With rigid-ion Morse (force field), we obtain for MgZn2O3 (Cm) a volume of 11.8 Å³ per atom.
Calculations on Mo2SSeTe2 (P3m1, trigonal) (ε_biax = -2% in the (0001) plane) with r2SCAN+rVV10 yield a strain normal to the (0001) plane of 0.976 %.
With r2SCAN+rVV10, we obtain for TaW2MoTe8 (Pmm2) a density of 8.815 g/cm³, a mean distance to the nearest neighbour of 2.735 Å, a lattice constant a of 3.586 Å, a lattice constant b of 14.10 Å, a lattice constant c of 6.206 Å and a mean distance from the Te site to its 3 nearest neighbours of 2.744 Å.
With PET-OMat-S (machine-learned potential), we obtain for ilmenite-type magnesium metastannate (R-3, rhombohedral) a volume of 11.7 Å³ per atom.
Calculations on CoTi (Pm-3m, cubic) with optB86b-vdW yield a volume of 12.8 Å³ per atom.
With PBEsol, we obtain for Pb2SnTiO6 (Pmm2, orthorhombic) a lattice constant a of 3.995 Å, a lattice constant b of 7.928 Å, a lattice constant c of 4.150 Å, a density of 8.554 g/cm³, a mean distance to the nearest neighbour of 2.046 Å and a shortest distance from Pb to another atom of 2.497 Å.
With MS2, we obtain for NaPdIn (F-43m, cubic) (1.5 GPa) a density of states within about 0.2 eV of the Fermi level of 0.374 states/eV per atom and a mean Fermi velocity of 8.638 10⁵ m/s.
With r2SCAN+D3(BJ), we obtain for Hf3ZrSe8 (C2/m, monoclinic) (ε_biax = +1% in the (100) plane) (remark: doubtful) a mean electron mass of 0.53 electron masses.
With HSE06@PBE, we obtain for Ge5Si3 (Pmm2, orthorhombic) (uniaxial strain ∥ [100]: +0.75%) a calculated smallest direct gap of 1.067 eV.
With HSE06, we obtain for a sheet of PbO an ionization potential of 5.15 eV.
With r2SCAN, we obtain for B2 caesium bromide a calculated band gap of 5.17 eV. Measurements on CsBr (Pm-3m) find a band gap of 7.3 eV.
With PBEsol, we obtain for SrSnCO (P3m1, trigonal) a lattice constant a of 3.742 Å, a lattice constant c of 6.150 Å, a density of 5.218 g/cm³ and a mean distance to the nearest neighbour of 2.191 Å.
With PBEsol, we obtain for Cd6S3SeTe2 (Pmm2, orthorhombic) a mean electron mass of 0.06 electron masses.
With PBE, we obtain for SnSi4C5 (R3m) a calculated band gap of 1.08 eV.
Calculations on Hf3SiGe2O12 (P2) with PBE yield an energy of formation of -2.64 eV per atom.
With PBE, we obtain for cubic scandium(III) nitride a volume of 11.5 Å³ per atom. When ScN (Fm-3m) is measured, the volume is 10.94 Å³/atom (diffraction).
With GFN1-xTB (tight binding), we obtain for rutile (titanium(IV) oxide) (ε_biax = +0.75% in the (001) plane) (remark: without LO-TO splitting) a top optical phonon of 653 cm⁻¹. In experiments on unstrained TiO2 (rutile, P42/mnm), the highest zone-centre phonon is 826 cm⁻¹ (single crystal, B2g mode).
Calculations on Na6LiAuS4 (C2/m, monoclinic) with PBEsol (remark: doubtful) yield a mean distance from the Au site to its 2 nearest neighbours of 2.315 Å.
With PBEsol+D3(BJ), we obtain for ZrO2 (Pca21) (+2% biaxial strain in the (100) plane) a mean electronic relative permittivity of 5.563 and a long-wavelength refractive index (mean over directions) of 2.359. Measurements on unstrained ZrO2 (phase not stated) find an electronic permittivity of 4.8 (from refractive index squared) and a refractive index of 2.1 (at 633 nm).
Calculations on Bi2Ga2AlN5 (I-4m2, tetragonal) with PBEsol yield an energy of formation of 0.00 eV per atom.
Calculations on Cs5Cl3Br2 (Cmmm, orthorhombic) (uniaxial strain ∥ [010]: +2%) with vdW-DF-cx yield an energy relative to the unstrained cell of 1.237 meV/atom and a uniaxial stress, positive in tension of 0.548 GPa.
With PBE, we obtain for Ga5AlPAs5 (P3m1, trigonal) (+1.5% axial strain along [1-100] at fixed cross-section) a hole mass (harmonic mean over directions) of 0.084 m_e, an energy relative to the unstrained cell of 1.825 meV/atom and a uniaxial stress, positive in tension of 1.818 GPa.
With PBEsol, we obtain for Ga2AlP3 (C2221, orthorhombic) (remark: doubtful: it includes the strain energy of another functional's geometry) an energy of formation of -0.45 eV per atom.
Calculations on PtSiCSn (P3m1, trigonal) (ε_biax = +0.75% in the (0001) plane) with rev-vdW-DF2 yield a lattice constant a of 3.289 Å, a lattice constant c of 14.03 Å, a density of 8.940 g/cm³, a mean distance to the nearest neighbour of 2.142 Å, a shortest distance from Sn to its first shell of neighbours of 2.156 Å and a longest distance from Sn to its first shell of neighbours of 2.220 Å.